First-principles data

Compound	Symmetry	System	Functional	Formation energy [eV per atom]	experimental value
PtNi	#51	no spin	r²SCAN	0.0	PtNi (P4/mmm): formation enthalpy -19 kJ/mol (298 K, calorimetry)
Ca₃CTe	#2	-	r²SCAN	-0.8	-
SrRbCsSi₄	#146	-	r²SCAN	-0.2	-
Zn₃PtRh₃Ge	#160	-	r²SCAN	-0.6	-
GeNb₂O₅	#47	-	r²SCAN	-2.2	-
Ta3C	P21/m	-	r²SCAN	-0.5	-
HfSbSiSe6	P21/c	-	r2SCAN+rVV10	-0.7	-
CuMn2O3	P-1	-	r2SCAN+U	-1.7	-